Q: What does HSE06 hybrid DFT give for BaSrSeTe (R3m, No. 160)?
A: The lattice parameter a is 4.702 angstrom, the unit-cell edge length c is 23.15 angstrom, the density is 4.850 g/cm^3 and the average nearest-neighbor distance is 3.272 angstrom.

Task: estimate the r2SCAN meta-GGA result for AgZnPO4 (I-4) (+0.8% biaxial strain in the (001) plane).
Answer: lattice parameter a 5.182 angstrom, unit-cell edge length c 7.412 angstrom, density 4.476 g/cm^3, average nearest-neighbor distance 1.721 angstrom, smallest first-neighbour distance of zinc 1.948 angstrom and maximum first-shell Zn–neighbour separation r_max 1.948 angstrom

Task: estimate the r2SCAN meta-GGA result for Ta2WSiC4 (P3m1, No. 156) (-0.8% biaxial strain in the (0001) plane).
Answer: lattice parameter a 3.225 angstrom, unit-cell edge length c 11.30 angstrom, density 10.15 g/cm^3, average nearest-neighbor distance 1.973 angstrom, smallest first-neighbour distance of carbon 1.903 angstrom and maximum first-shell C–neighbour separation r_max 2.163 angstrom

Task: estimate the r2SCAN meta-GGA result for Mg6IrRh2Cu3 intermetallic (C2/m, No. 12) (at 6 GPa).
Answer: lattice parameter a 8.610 angstrom, length of lattice vector b 6.091 angstrom, unit-cell edge length c 6.726 angstrom, density 7.205 g/cm^3, average nearest-neighbor distance 2.629 angstrom and smallest first-neighbour distance of magnesium 2.627 angstrom

Task: estimate the r2SCAN meta-GGA result for yttrium scandium nitride (YScN2) (Pmmn, No. 59) (+1.5% biaxial strain in the (001) plane).
Answer: lattice parameter a 3.368 angstrom, length of lattice vector b 4.806 angstrom, unit-cell edge length c 6.618 angstrom, density 5.018 g/cm^3, average nearest-neighbor distance 2.321 angstrom and smallest first-neighbour distance of scandium 2.281 angstrom

Task: estimate the r2SCAN meta-GGA result for chalcopyrite copper indium diselenide (I-42d, No. 122) (at 2 GPa).
Answer: lattice parameter a 5.745 angstrom, unit-cell edge length c 11.56 angstrom, density 5.857 g/cm^3, average nearest-neighbor distance 2.446 angstrom, smallest first-neighbour distance of indium 2.599 angstrom and maximum first-shell In–neighbour separation r_max 2.599 angstrom
Measurements on CuInSe2 (I-42d) at ambient pressure find a density of 5.75 g/cm³. Measurements on CuInSe2 (chalcopyrite, I-42d) at ambient pressure find a = 5.785, c = 11.57 Å (298 K).

Q: What does HSE06 hybrid DFT give for In2GaAlAs3P (Cm, No. 8) (+2% biaxial strain in the (001) plane)?
A: The lattice parameter a is 13.96 angstrom, the length of lattice vector b is 4.210 angstrom, the unit-cell edge length c is 7.063 angstrom, the density is 4.743 g/cm^3, the average nearest-neighbor distance is 2.478 angstrom and the smallest first-neighbour distance of indium is 2.573 angstrom.

Task: estimate the r2SCAN meta-GGA result for CoPt2Cu intermetallic (P4/mmm, No. 123).
Answer: lattice parameter a 2.720 angstrom, unit-cell edge length c 7.244 angstrom, density 15.89 g/cm^3 and average nearest-neighbor distance 2.634 angstrom

Q: What does r2SCAN meta-GGA give for CdZnGe2Bi4 (I-4, No. 82) (-4.5% biaxial strain in the (001) plane)?
A: The lattice parameter a is 6.178 angstrom, the unit-cell edge length c is 13.38 angstrom, the density is 7.538 g/cm^3, the average nearest-neighbor distance is 2.720 angstrom, the smallest first-neighbour distance of bismuth is 2.689 angstrom and the maximum first-shell Bi–neighbour separation r_max is 2.829 angstrom.

Task: estimate the r2SCAN meta-GGA result for beta-gallium(III) selenide (Cc, No. 9).
Answer: lattice parameter a 6.722 angstrom, length of lattice vector b 11.81 angstrom, unit-cell edge length c 6.693 angstrom, density 4.964 g/cm^3, average nearest-neighbor distance 2.385 angstrom and angle β between the conventional lattice vectors a and c 108.6 °
In the lab, it shows a = 6.661, b = 11.652, c = 6.649 Å (X-ray powder diffraction, on the paper's own axes).

Q: What does r2SCAN meta-GGA give for silver thallium gallium fluoride (AgTl2GaF6) (P-3m1, No. 164)?
A: The lattice parameter a is 5.919 angstrom, the unit-cell edge length c is 6.043 angstrom, the density is 6.342 g/cm^3 and the average nearest-neighbor distance is 2.145 angstrom.

Task: estimate the GGA-PBEsol result for dicesium hexachloroplutonate (P-3m1, No. 164) (+1.6% biaxial strain in the (11-20) plane).
Answer: lattice parameter a 7.443 angstrom, unit-cell edge length c 6.125 angstrom, density 4.135 g/cm^3, average nearest-neighbor distance 2.813 angstrom, smallest first-neighbour distance of cesium 3.656 angstrom and maximum first-shell Cs–neighbour separation r_max 3.776 angstrom
Measurements on unstrained Cs2PuCl6 (K2GeF6 type, P-3m1) find a = 7.43, c = 6.03 Å (powder).

Task: estimate the HSE06+D3 result for SiH3I (Cmc21) (at 4 GPa) (remark: doubtful: two programs disagree under rVV10).
Answer: lattice parameter a 6.479 angstrom

Q: What does r2SCAN meta-GGA give for AuAgCuZn (F-43m)?
A: The lattice parameter a is 6.202 angstrom, the density is 12.08 g/cm^3 and the average nearest-neighbor distance is 2.686 angstrom.

Task: estimate the HSE06 hybrid DFT result for lithium calcium silver bromide (LiCa2AgBr6) (R3, No. 146) (+3% uniaxial strain along [1-100]).
Answer: lattice parameter a 7.328 angstrom, unit-cell edge length c 19.52 angstrom, density 3.783 g/cm^3, average nearest-neighbor distance 2.787 angstrom, smallest first-neighbour distance of bromine 2.681 angstrom and maximum first-shell Br–neighbour separation r_max 3.127 angstrom

Task: estimate the GGA-PBEsol result for B1 niobium carbide (+2.25% uniaxial strain along [111]).
Answer: lattice parameter a 4.466 angstrom, density 7.827 g/cm^3, average nearest-neighbor distance 2.233 angstrom, smallest first-neighbour distance of niobium 2.233 angstrom, maximum first-shell Nb–neighbour separation r_max 2.233 angstrom and average lateral strain -0.591 %
When unstrained NbC (Fm-3m) is measured, the density is 7.78 g/cm³ (theoretical density). When unstrained NbC (rock salt cubic, Fm-3m) is measured, a = 4.47 Å (powder, X-ray diffraction).

Task: estimate the r2SCAN meta-GGA result for MoV intermetallic (Pm-3m, No. 221).
Answer: lattice parameter a 3.057 angstrom, density 8.538 g/cm^3 and average nearest-neighbor distance 2.647 angstrom

Task: estimate the HSE06 hybrid DFT result for rubidium copper vanadium sulfide (RbCu2VS4) (Ama2, No. 40).
Answer: lattice parameter a 7.527 angstrom, length of lattice vector b 18.60 angstrom, unit-cell edge length c 5.442 angstrom, density 3.415 g/cm^3, average nearest-neighbor distance 2.354 angstrom and smallest first-neighbour distance of rubidium 3.446 angstrom
Experimentally, it has a = 7.382, b = 18.187, c = 5.413 Å (293 K, diffraction, on the paper's own axes).

Task: estimate the r2SCAN meta-GGA result for titanium gallium silicide (TiGaSi) (Cmcm, No. 63) (at 6 GPa).
Answer: lattice parameter a 3.604 angstrom, length of lattice vector b 13.31 angstrom, unit-cell edge length c 3.577 angstrom, density 5.640 g/cm^3, average nearest-neighbor distance 2.520 angstrom and smallest first-neighbour distance of gallium 2.540 angstrom

Q: What does r2SCAN meta-GGA give for silver aluminum sulfide (R-3m, No. 166)?
A: The lattice parameter a is 3.525 angstrom, the unit-cell edge length c is 21.83 angstrom, the density is 4.219 g/cm^3, the average nearest-neighbor distance is 2.369 angstrom and the shortest interatomic distance involving Ag is 2.356 angstrom.
As measured, AgAlS2 (chalcopyrite, I-42d) has a density of 3.94 g/cm³.

Task: estimate the r2SCAN meta-GGA result for Ti2Rh intermetallic (I4/mmm, No. 139) (-2.4% biaxial strain in the (001) plane).
Answer: lattice parameter a 2.977 angstrom, unit-cell edge length c 10.06 angstrom, density 7.400 g/cm^3, average nearest-neighbor distance 2.658 angstrom, smallest first-neighbour distance of rhodium 2.658 angstrom and maximum first-shell Rh–neighbour separation r_max 2.658 angstrom
Measurements on unstrained Ti2Rh (MoSi2 type, I4/mmm) find a = 3.078, c = 9.882 Å. Measurements on unstrained Ti2Rh (phase not stated) find a density of 6.76 g/cm³.

Task: estimate the r2SCAN meta-GGA result for copper mercury indium selenide (CuHg2InSe4) (I-4, No. 82) (+1% biaxial strain in the (001) plane).
Answer: lattice parameter a 6.080 angstrom, unit-cell edge length c 11.72 angstrom, density 6.862 g/cm^3, average nearest-neighbor distance 2.509 angstrom, smallest first-neighbour distance of mercury 2.695 angstrom and maximum first-shell Hg–neighbour separation r_max 2.696 angstrom

Task: estimate the r2SCAN meta-GGA result for V5Ni intermetallic (P2/m, No. 10).
Answer: lattice parameter a 2.996 angstrom, length of lattice vector b 4.183 angstrom, unit-cell edge length c 6.263 angstrom, density 6.828 g/cm^3, average nearest-neighbor distance 2.505 angstrom and angle β between the conventional lattice vectors a and c 103.8 °

Task: estimate the GGA-PBEsol result for samarium oxybromide (P4/nmm, No. 129).
Answer: lattice parameter a 3.897 angstrom, unit-cell edge length c 7.946 angstrom, density 6.778 g/cm^3, average nearest-neighbor distance 2.571 angstrom and mean bond length at the Sm site for 4-fold coordination 2.273 angstrom
Experimentally, it has a = 3.95, c = 7.909 Å and a density of 6.616 g/cm³.